Simulation summary

Calculations on AsBi3Te6 [R3m, No. 160] with r2SCAN+D4 yield a ρ of 7.26 g/cc and a ΔE vs. competing phases of 23 meV per atom.
Calculations on intermetallic Cu7Be [P4/mmm, No. 123] with r²SCAN yield a ρ of 8.58 g/cc, a ΔE vs. competing phases of 10 meV per atom, a cohesive energy of the solid of 3.90 eV atom⁻¹ and a DOS at EF of 0.30 per eV per atom.
With r2SCAN+D4, we obtain for the Cl2S2V (2 0 1) surface [P-1, No. 2] an E_surf of 0.20 J m-2.
With r²SCAN, we obtain for the intermetallic HfPt3 (1 0 2) surface [Pmmn, No. 59] an E_surf of 2.00 J m-2.
Calculations on LiGdZn2Ge2 (lithium gadolinium zinc germanide) [P-3m1, No. 164] with r²SCAN (remark: the magnetic order is undecided) yield a net spin moment of 1.17 μB/atom.
With r²SCAN, we obtain for ordered Sc0.25Ga0.75N [Cm, No. 8] an ε_elec from r2SCAN of 5.78.
Calculations on Si on Se's site in SnGe4Te4Se [R3m] with a hydrogen-like model (on r2SCAN's band mass) (remark: a hydrogen-like estimate) yield a defect acceptor level above the valence band edge of 0.00 eV and a depth of the defect's deepest level from the nearer band edge of 0.00 eV.
Calculations on the (11-1) surface of Ir3Al5 [C2/c] with r²SCAN yield an E_surf of 1.85 J m-2.
With PBEsol, we obtain for intermetallic Ta2Ni3Rh3 [Pmmm, No. 47] a ΔHf of -0.51 eV atom⁻¹.
With r2SCAN+U, we obtain for nickel metavanadate (NiV2O6) [C2/c, No. 15] a ρ of 3.61 g/cc and a ΔE vs. competing phases of 1 meV per atom.
With r²SCAN, we obtain for Cu2InO4 [C2/m] an incompressibility of 117 GPa.
Calculations on Pd5B [P21/c] with RPBE yield a DFT (RPBE) adsorption energy for H* of -0.27 eV.
Calculations on the (0 0 1) face of BaMn2Ge2 (barium manganese germanide) [I4/mmm, No. 139] with r²SCAN yield an adsorption energy of intact NH3 (r²SCAN) of -0.63 eV.
With r2SCAN+U+rVV10, we obtain for CaFe2O4 [Cmcm] an incompressibility of 183 GPa. Measurements on CaFe2O4 (Pnma) find a bulk modulus of 181 GPa (synchrotron powder diffraction in a diamond anvil cell).
Calculations on YbIn2 [P63/mmc] with r2SCAN+rVV10 yield an incompressibility of 53 GPa.
With r2SCAN+rVV10, against HSE06's band edges, we obtain for the Cr_In defect in ordered In0.2Ga0.8Sb [R3m, No. 160] a defect acceptor level above the valence band edge of 0.31 eV and a depth of the defect's deepest level from the nearer band edge of 0.14 eV.
Calculations on CsCl-type InY with r²SCAN yield an atomic volume of 26.5 Å^3/atom. As measured, it has a volume of 27.65 Å³/atom (diffraction).
Calculations on BaAg2SiTe4 [I222] with HSE06 yield a calculated band gap of 0.39 eV.
With r²SCAN, we obtain for V64ZnAl31C32 (vanadium zinc aluminum carbide) [P-6m2, No. 187] a ΔHf of -0.58 eV atom⁻¹.
Calculations on BiCu2O4 [I41/a] with r²SCAN yield a ρ of 8.19 g/cc, a ΔE vs. competing phases of -21 meV per atom and a cohesive energy of the solid of 4.00 eV atom⁻¹.
Calculations on the ordered ZnSnAs1.5P0.5 (3 1 0) surface [C2, No. 5] with r²SCAN yield an E_surf of 0.78 J m-2.
Calculations on intermetallic Nb5In2 [I4/mmm, No. 139] with r2SCAN+rVV10 yield a shear elastic modulus of 65 GPa and an elastic modulus of 170 GPa.
Calculations on Ag2O7P2 [C2/m, No. 12] with harmonic phonons (r2SCAN, with PBEsol+U's Born charges) yield a min ω_opt(Γ) (r2SCAN, < 0 if imaginary) of 71 cm-1, a highest Γ-point phonon frequency without LO-TO splitting (r2SCAN) of 1097 cm-1, a r2SCAN minimum phonon frequency ω_min over cell-doubling modes (< 0 if imaginary) of -53 cm-1, a r2SCAN imaginary soft-mode frequency (most negative value, 0 if none) of -53 cm-1 and a phonon cutoff frequency from r2SCAN of 1146 cm-1.
With r²SCAN, we obtain for Na2AgIn2 [R-3m] an average vacancy-set energy of -0.14 eV.
With r²SCAN, we obtain for Heusler Co2MnSn a largest atom-resolved magnetic moment of 3.40 μ_B, a μ_0M_s of 1.15 T, an abs(P(EF)) of 29 % and a lowest energy among non-FM spin configurations, referenced to FM of 103 meV per magnetic atom. Experiment gives Co2MnSn (Fm-3m) an ordered moment of 3.6 μB (L2_1, for Mn). Experiment gives Co2MnSn (Fm-3m) a saturation magnetisation of 0.993 T (298 K, effective magnetisation, includes small anisotropy contribution; 100 nm film, ferromagnetic resonance).
With r2SCAN+rVV10, we obtain for AsNSr2Zn [P4/mmm, No. 123] a shear elastic modulus of 46 GPa and an elastic modulus of 112 GPa.
With r²SCAN, we obtain for the (100) surface of Bi5Ga2O12 [C2/m] an adsorption energy of intact CH4 (r²SCAN) of -0.13 eV.
Calculations on LaMg6Ge2 (lanthanum magnesium germanide) [P-3m1, No. 164] with r²SCAN yield a net spin moment of 0.00 μB/atom.
With r2SCAN+rVV10, we obtain for KAg3TiSe4 (potassium silver titanium selenide) [P-43m, No. 215] a ΔHf of -0.75 eV atom⁻¹.
With r²SCAN, we obtain for MnFe2Co3 [P4/mmm] a net spin moment of 2.33 μB/atom.
Calculations on Zr5AlSb3 (zirconium aluminum antimonide) [P63/mcm, No. 193] with r²SCAN yield a ρ of 7.37 g/cc, a ΔE vs. competing phases of -11 meV per atom, a cohesive energy of the solid of 5.20 eV atom⁻¹ and a DOS at EF of 0.46 per eV per atom.
Calculations on MnPt2Cu5 [Pbam] with r²SCAN yield a ΔHf of -0.25 eV atom⁻¹.